- TaWAl₁₀ in P312, +2.4% [11-20] uniaxial strain: EAM (force field) volume per atom 17.0 Å³ per atom
- NaCl-type strontium monoxide, at 2 gigapascals: rigid-ion Morse (force field) volume per atom 16.6 Å³ per atom; vs expt.: SrO (Fm-3m) at ambient pressure: volume = 17.01 Å³/atom (diffraction)
- Hf3SnO8 in P-4m2: DFT-PBEsol volume per atom 11.0 Å³ per atom
- fluorite-type Al₂Cu: DFT (r2SCAN) volume per atom 15.7 Å³ per atom; vs expt.: Al2Cu (I4/mcm): volume = 14.96 Å³/atom (diffraction)
- Fe2P-type barium dichloride: DFT-PBE volume per atom 30.2 Å³ per atom; vs expt.: BaCl2 (Fm-3m): volume = 32.95 Å³/atom (diffraction)
- Cd₂SnCuO₄ in P4mm: LDA+U volume per atom 13.2 Å³ per atom
- TiFePd in Imma: PET-OMat-S (machine-learned potential) volume per atom 14.8 Å³ per atom
- Pb₂RuZrO₆ in I4/m: MACE-MPA-0 (machine-learned potential) volume per atom 13.7 Å³ per atom
- MnFe2Ni9 in P-3m1, +3% uniaxial strain along [11-20]: MEAM (force field) volume per atom 11.4 Å³ per atom
- Fe₃PtNi₂ in C2/m: EAM (force field) volume per atom 11.5 Å³ per atom
- Co₃NiSi₈ in I4/mmm, under biaxial strain of +0.75% in the (001) plane: GFN1-xTB (tight binding) volume per atom 13.9 Å³ per atom
- MnP-type nickel monosilicide, -0.5% [010] uniaxial strain: PET-MAD-S 1.6 (machine-learned potential) volume per atom 11.9 Å³ per atom; vs expt.: unstrained NiSi (Pnma): volume = 12.15 Å³/atom (diffraction)
- LuScAl₂O₆ in R3: MACE-MPA-0+D3(BJ) (machine-learned potential) volume per atom 9.9 Å³ per atom
- ZnSiO3 in Ibam, -0.75% uniaxial strain along [100]: PET-OMat-S (machine-learned potential) volume per atom 14.4 Å³ per atom; vs expt.: unstrained ZnSiO3 (C2/c): volume = 11.05 Å³/atom (diffraction)
- ordered CdSe₀.₂₅Te₀.₇₅ in Pmm2, under biaxial strain of -1.5% in the (100) plane: DFT-PBEsol volume per atom 32.1 Å³ per atom
- CuBiF₄ in R-3m: SevenNet-0 (machine-learned potential) volume per atom 14.8 Å³ per atom
- SnWO₅ in Pmn2₁: DFT-PBEsol volume per atom 14.1 Å³ per atom
- AgLi₅AlSn in R3m, -1.6% [0001] uniaxial strain: PET-OMAD-S (machine-learned potential) volume per atom 16.4 Å³ per atom
- Nb2VN3 in P-3m1: DFT-PBEsol volume per atom 9.8 Å³ per atom
- ordered GaTe₀.₂₅Se₀.₇₅ in P3m1, +1.5% [11-20] uniaxial strain: rVV10 volume per atom 27.4 Å³ per atom
- Sb₂AsPO₁₀ in C2: PET-OMAD-S (machine-learned potential) volume per atom 13.1 Å³ per atom
- Fe3Si in Pm-3m: DFT-PBE volume per atom 11.5 Å³ per atom; vs expt.: Fe3Si (Fm-3m): volume = 11.34 Å³/atom (diffraction)
- zinc-blende CdTe in F-43m: DFT-PBEsol volume per atom 34.4 Å³ per atom; vs expt.: volume = 34.01 Å³/atom (diffraction)
- gray antimony (Sb): SevenNet-l3i5 (machine-learned potential) volume per atom 32.1 Å³ per atom; vs expt.: volume = 29.96 Å³/atom (4 K, diffraction)